Calculated properties

KTl2Fe3O6 in P21; r²SCAN+rVV10; net magnetization 0.00 μB/atom
Zn2TcO4 in C2221; HSE06; calculated VBM–CBM gap 3.10 eV
MgVSe2 in R-3m; r2SCAN; volumetric mass density 4.92 g/cm^3; decomposition energy (negative if stable) 62 meV atom⁻¹; energy of cohesion 4.06 eV/atom
Cs2CuSbCl6 in Fm-3m, (210) surface; r2SCAN (remark: perhaps lowered by a distortion); surface energy per unit area 0.16 J/m²
chalcopyrite zinc germanium diarsenide; HSEsol; formation energy per atom -0.22 eV/atom [lab value: formation enthalpy = -73.2 kJ/mol]
ZrNbFe4Sn2 in P4/mmm; rev-vdW-DF2; volumetric mass density 9.12 g/cm^3; decomposition energy (negative if stable) 46 meV atom⁻¹; density of states at the Fermi energy 0.49 per eV per atom
Be4NiO5 in Pca21; r²SCAN+U; bulk modulus 208 GPa
SrW5Si3 in Cmmm; r2SCAN; V/N 19.3 Å³/atom
rock-salt tantalum(IV) carbide in Fm-3m, ISPIN = 1; r2SCAN; V/N 11.1 Å³/atom [lab value: TaC (Fm-3m): volume = 11.04 Å³/atom (diffraction)]
CsInSiO4 in C2221; r²SCANh; formation energy per atom -2.30 eV/atom
Mn3AlB in Pm-3m; r2SCAN; net magnetization 1.87 μB/atom
NiSc2F10 in C2/m; r2SCAN; V/N 14.4 Å³/atom
ScGe3As5 in P4/nmm; r²SCAN+rVV10; net magnetization 0.00 μB/atom
PdCu2Bi in P3; r²SCAN+rVV10; V/N 16.9 Å³/atom
AlPO4 (aluminum orthophosphate) in P42/mnm; r2SCAN; V/N 18.1 Å³/atom [lab value: AlPO4 (P3121): volume = 12.86 Å³/atom (diffraction)]
Ni2WO6 in P-1; r²SCAN+U; largest atomic magnetic moment 1.71 Bohr magnetons; spontaneous magnetization 0.00 T; E(lowest non-FM order) − E(FM) -49 meV per magnetic atom